Computed values

cadmium cobalt tin selenide CdCoSnSe<sub>4</sub> (I-4, no. 82) / r2SCAN meta-GGA (remark: not the ground state) / formation energy from the elements -0.5 eV per atom
CaPbSO<sub>6</sub> (P312, no. 149) / DFT (PBEsol) / static dielectric constant ε<sub>0</sub> 16
Ga<sub>3</sub>AlAsSb<sub>3</sub> (P3m1, no. 156) / r2SCAN meta-GGA / formation energy from the elements -0.3 eV per atom
LaAu2ZnGa (I-4m2) / DFT (PBEsol) / density of states within about 0.2 eV of the Fermi energy 0.624 states/eV per atom / ħω_p (directional average) 5.223 eV / ab-plane unscreened plasma frequency 5.689 eV / unscreened plasma frequency along c 4.138 eV / bulk resistivity × MFP, directional mean 11.09 10⁻¹⁶ Ω m² / resistivity–mean free path product in the basal plane 9.174 10⁻¹⁶ Ω m²
lanthanum yttrium molybdenum oxide LaY<sub>5</sub>Mo<sub>2</sub>O<sub>12</sub> (P1, no. 1) / HISS / maximum site-projected spin moment 2.032 μ_B / Y<sub>3</sub>MoO<sub>6</sub>–La<sub>3</sub>MoO<sub>6</sub> mixing energy (R-3 endmembers as reference) 7.608 meV atom⁻¹
marcasite iron disulphide, biaxially strained by +1.5% in the (001) plane, cell otherwise fixed / HSE06 hybrid DFT / calculated band gap 2.3 eV
Mg-Y-Ir compound Mg<sub>2</sub>YIr<sub>2</sub> (I4/mmm, no. 139) / r2SCAN meta-GGA / volume 19 Å3/atom
Ta-W-Cu compound Ta<sub>3</sub>W<sub>2</sub>Cu (P4/mmm, no. 123) / SevenNet-l3i5 (machine-learned potential) / minimum optical phonon frequency ω<sub>min</sub> at the Γ point (imaginary modes negative) 72.55 cm^-1
ε-Bi2O3 (Pccn), +3% biaxial strain in the (100) plane / HSE06 hybrid DFT / volume 20 Å3/atom [measured: unstrained Bi2O3 (Pccn): volume 17.62 Å³/atom (293 K, diffraction)]
Li-Pt compound Li<sub>5</sub>Pt (P-62m, no. 189) / DFT-LDA / density of states within about 0.2 eV of the Fermi energy 0.290 states/eV per atom
Cs2NaAuO (P4/mmm) / DFT (PBEsol) (remark: doubtful) / m<sub>h</sub>* (harmonic average over directions) 1.152 m_e
Ga<sub>4</sub>AsSb<sub>3</sub> (P3m1, no. 156) / HSE06 hybrid DFT (remark: doubtful: it includes the strain energy of another functional's geometry) / formation energy from the elements -0.3 eV per atom
Sr<sub>3</sub>Ca<sub>3</sub>CoCu<sub>2</sub>Al<sub>3</sub> (Cm, no. 8), at 1 GPa / HSE03+SOC / volume 30 Å3/atom
Mg-Ga-Pd compound MgGaPd<sub>2</sub> (Fm-3m, no. 225) / DFT (PBEsol) / density of states within about 0.2 eV of the Fermi energy 0.394 states/eV per atom / ⟨v<sub>F</sub>⟩ 8.663 10⁵ m/s / ħω_p (directional average) 7.625 eV / bulk resistivity × MFP, directional mean 7.887 10⁻¹⁶ Ω m²
Ba<sub>2</sub>HfS<sub>2</sub>Te<sub>2</sub> (I4/mmm, no. 139) / r2SCAN meta-GGA (remark: doubtful) / volume 31 Å3/atom
barium yttrium copper sulfide BaYCuS<sub>3</sub> (Cmcm, no. 63) / DFT (PBEsol) / minimum optical phonon frequency ω<sub>min</sub> at the Γ point (imaginary modes negative) 61.53 cm^-1
Zr3GeO8 (Pmmm) / rigid-ion Morse (force field) (remark: without LO-TO splitting) / maximum zone-center phonon frequency (no LO-TO splitting) 1015 cm^-1
BeZn<sub>4</sub>S<sub>4</sub>Te (R3m, no. 160), -3.6% uniaxial deformation along [11-20], cell otherwise fixed / HSE06 hybrid DFT / calculated band gap 0.9 eV
SrLaLiSSe<sub>2</sub> (Cmcm, no. 63) / PET-OMAD-S (machine-learned potential) (remark: without LO-TO splitting) / maximum zone-center phonon frequency (no LO-TO splitting) 394 cm^-1
rubidium calcium magnesium fluoride Rb<sub>2</sub>CaMgF<sub>6</sub> (Fm-3m, no. 225) / HISS (remark: doubtful) / m<sub>h</sub>* (harmonic average over directions) 3.162 m_e
SiMoO<sub>5</sub> (C2/c, no. 15) / r²SCAN+D3(BJ) / volume 12 Å3/atom
Ti-Cu compound Ti<sub>2</sub>Cu<sub>3</sub> (C2/m, no. 12) / rev-vdW-DF2 / density of states within about 0.2 eV of the Fermi energy 0.768 states/eV per atom
indium aluminum nitride InAl<sub>4</sub>N<sub>5</sub> (R-3m, no. 166) / DFT (PBEsol) / minimum optical phonon frequency ω<sub>min</sub> at the Γ point (imaginary modes negative) 118.7 cm^-1 / average lattice thermal conductivity at 300 K 18.80 W/mK / 300 K lattice thermal conductivity (LTC) transverse to the c axis 22.27 W/mK / phonon thermal conductivity along the c-axis at 300 K 11.86 W/mK / isotopically pure lattice thermal conductivity κ<sub>pure</sub> at 300 K, averaged over x, y and z 18.82 W/mK / mean electronic dielectric constant ε<sub>∞</sub> 5.994 [measured: Al0.8In0.2N (alloy, P63mc): electronic permittivity 4.57 (film, in the basal plane, 300 K, spectroscopic ellipsometry)]
Cd<sub>4</sub>MgSeTe<sub>4</sub> (R3m, no. 160) / PET-OMat-S (machine-learned potential) / B<sub>0</sub> 36 GPa